First-principles data

[rev-vdW-DF2] BrI (P6_3/mmc, no. 194) (remark: doubtful): lattice parameter c = 8.126 angstrom
[r²SCAN] MgZn6Te7 (R3m, no. 160), +2.25% biaxial strain in the (11-20) plane: lattice parameter c = 76.58 angstrom, mass per unit volume = 5.154 g/cm3, nearest-neighbor distance averaged over all atoms = 2.679 angstrom, distance from magnesium to the closest atom in its first coordination shell = 2.753 angstrom, maximum first-shell bond length around magnesium = 2.855 angstrom, strain along the (11-20) plane normal = -1.440 %
[r²SCAN] LaLiCu2Ni2 (P-3m1, no. 164), -1% biaxial strain in the (10-10) plane: lattice parameter c = 6.574 angstrom, mass per unit volume = 6.946 g/cm3, nearest-neighbor distance averaged over all atoms = 2.502 angstrom, distance from lanthanum to the closest atom in its first coordination shell = 2.962 angstrom, maximum first-shell bond length around lanthanum = 3.307 angstrom, strain along the (10-10) plane normal = 1.113 %
[r²SCAN] Cd3SnSeTe3 (R3m, no. 160) (remark: doubtful): lattice parameter c = 41.72 angstrom
[r²SCAN] SrAg4 (I4/mmm, no. 139), +1.6% biaxial strain in the (100) plane: lattice parameter c = 12.30 angstrom, mass per unit volume = 7.408 g/cm3, nearest-neighbor distance averaged over all atoms = 2.860 angstrom, distance from strontium to the closest atom in its first coordination shell = 3.360 angstrom, maximum first-shell bond length around strontium = 3.843 angstrom, strain along the (100) plane normal = -3.059 %
[r²SCAN] ordered Sr1.5Ca2.5NiS6 (R32, no. 155), -0.8% biaxial strain in the (11-20) plane: lattice parameter c = 13.39 angstrom, mass per unit volume = 3.341 g/cm3, nearest-neighbor distance averaged over all atoms = 2.543 angstrom, distance from calcium to the closest atom in its first coordination shell = 2.737 angstrom, maximum first-shell bond length around calcium = 3.625 angstrom, strain along the (11-20) plane normal = 0.651 %
[r2SCAN+D3(BJ)] C10F8 (P21/c), at 0.5 GPa (remark: doubtful: two programs disagree under rVV10): lattice parameter c = 8.551 angstrom, volume strain εV = -4.196 %
[r²SCAN] ordered Mg0.25Zn0.75Pt (I4/mmm, no. 139), -2.4% biaxial strain in the (100) plane: lattice parameter c = 13.66 angstrom, mass per unit volume = 14.69 g/cm3, nearest-neighbor distance averaged over all atoms = 2.606 angstrom, distance from zinc to the closest atom in its first coordination shell = 2.593 angstrom, maximum first-shell bond length around zinc = 2.880 angstrom, strain along the (100) plane normal = 2.662 %
[r²SCAN] TaW7 (P4/mmm, no. 123), -1% biaxial strain in the (100) plane: lattice parameter c = 6.310 angstrom, mass per unit volume = 19.06 g/cm3, nearest-neighbor distance averaged over all atoms = 2.728 angstrom, distance from tantalum to the closest atom in its first coordination shell = 2.740 angstrom, maximum first-shell bond length around tantalum = 2.773 angstrom, strain along the (100) plane normal = 0.849 %
[HSE06+D3] SnS2 (R-3m, no. 166), +1.2% uniaxial strain along [1-100]: lattice parameter c = 18.44 angstrom, mass per unit volume = 4.244 g/cm3, nearest-neighbor distance averaged over all atoms = 2.555 angstrom, distance from sulfur to the closest atom in its first coordination shell = 2.555 angstrom, maximum first-shell bond length around sulfur = 2.574 angstrom, ⟨ε⊥⟩ = -0.259 %; vs measured: unstrained SnS2 (hexagonal, P-3m1): density = 4.51 g/cm³
[HSE] ScZn3AlO6 (R3m, no. 160), -1.5% biaxial strain in the (11-20) plane: lattice parameter c = 40.61 angstrom, mass per unit volume = 4.945 g/cm3, nearest-neighbor distance averaged over all atoms = 1.934 angstrom, distance from oxygen to the closest atom in its first coordination shell = 1.857 angstrom, maximum first-shell bond length around oxygen = 2.133 angstrom, strain along the (11-20) plane normal = 1.500 %
[GGA-PBEsol] Mn3Co3Ni2 (Immm) (remark: doubtful): lattice parameter c = 15.40 angstrom
[HSE06+D3] C6H5NO2 (P-1, no. 2), at 0.5 GPa (remark: doubtful: two programs disagree under rVV10): lattice parameter c = 7.383 angstrom, volume strain εV = -3.610 %
[r²SCAN] RbUO3Cl (P2_1/m, no. 11), +3% uniaxial strain along [100] (remark: doubtful: two programs disagree under PBEsol): lattice parameter c = 8.551 angstrom; vs measured: RbUO3Cl (P21/m): a = 7.36, b = 4.113, c = 8.556 Å (single crystal, 296 K, single-crystal X-ray diffraction, on the paper's own axes)
[rVV10] CH4N2O (P2_12_12, no. 18): lattice parameter c = 4.709 angstrom, mass per unit volume = 1.541 g/cm3, nearest-neighbor distance averaged over all atoms = 1.084 angstrom, distance from nitrogen to the closest atom in its first coordination shell = 1.020 angstrom, maximum first-shell bond length around nitrogen = 1.020 angstrom
[r²SCAN] WNi4 (I4/m, no. 87), +1.5% biaxial strain in the (110) plane: lattice parameter c = 3.571 angstrom, mass per unit volume = 12.04 g/cm3, nearest-neighbor distance averaged over all atoms = 2.508 angstrom, distance from tungsten to the closest atom in its first coordination shell = 2.519 angstrom, maximum first-shell bond length around tungsten = 2.565 angstrom, strain along the (110) plane normal = -1.552 %; vs measured: unstrained WNi4 (β, D1a MoNi4-type, I4/m): a = 5.73, c = 3.533 Å
[r2SCAN+D3(BJ)] 4Hb-TaSe2 (P63/mmc), -2.4% uniaxial strain along [11-20]: lattice parameter c = 25.33 angstrom, mass per unit volume = 8.686 g/cm3, nearest-neighbor distance averaged over all atoms = 2.580 angstrom, distance from selenium to the closest atom in its first coordination shell = 2.579 angstrom, maximum first-shell bond length around selenium = 2.602 angstrom, ⟨ε⊥⟩ = 0.504 %; vs measured: unstrained TaSe2 (2H, P63/mmc): density = 8.669 g/cm³; unstrained TaSe2 (4Hb, P63/mmc): a = 3.46, c = 25.188 Å
[HSE] Cs2TeO2F4 (I4/mmm, no. 139), at 4 GPa: lattice parameter c = 9.545 angstrom, mass per unit volume = 4.891 g/cm3
[HSE] Ga2O3 (Pnma) (remark: doubtful: two programs disagree under PBEsol): lattice parameter c = 15.09 angstrom
[HSE] KBa2O6Br (R-3, no. 148) (remark: doubtful: two programs disagree under PBEsol): lattice parameter c = 14.45 angstrom
[r²SCAN] Ru2NiCuAl2 (P4mm), -0.5% uniaxial strain along [100]: lattice parameter c = 17.28 angstrom, mass per unit volume = 8.333 g/cm3, nearest-neighbor distance averaged over all atoms = 2.525 angstrom, distance from nickel to the closest atom in its first coordination shell = 2.464 angstrom, maximum first-shell bond length around nickel = 2.965 angstrom, ⟨ε⊥⟩ = 0.190 %
[r²SCAN] Nb11Ta (Cmmm, no. 65), at 3 GPa: lattice parameter c = 6.563 angstrom, mass per unit volume = 9.388 g/cm3, nearest-neighbor distance averaged over all atoms = 2.833 angstrom, volume strain εV = -1.630 %
[HSE] CuZnHgBSe4 (I-4, no. 82), -1% uniaxial strain along [100]: lattice parameter c = 10.60 angstrom, mass per unit volume = 6.474 g/cm3, nearest-neighbor distance averaged over all atoms = 2.241 angstrom, distance from selenium to the closest atom in its first coordination shell = 2.072 angstrom, maximum first-shell bond length around selenium = 2.072 angstrom
[r2SCAN+rVV10] rhombohedral graphite (C) (R-3m), +0.5% uniaxial strain along [11-20]: lattice parameter c = 10.03 angstrom, mass per unit volume = 2.272 g/cm3, nearest-neighbor distance averaged over all atoms = 1.419 angstrom, distance from carbon to the closest atom in its first coordination shell = 1.419 angstrom, maximum first-shell bond length around carbon = 1.423 angstrom, ⟨ε⊥⟩ = -0.018 %; vs measured: unstrained C (lonsdaleite, P63/mmc): density = 3.51 g/cm³; unstrained C (β graphite, R-3m): a = 2.461, c = 10.064 Å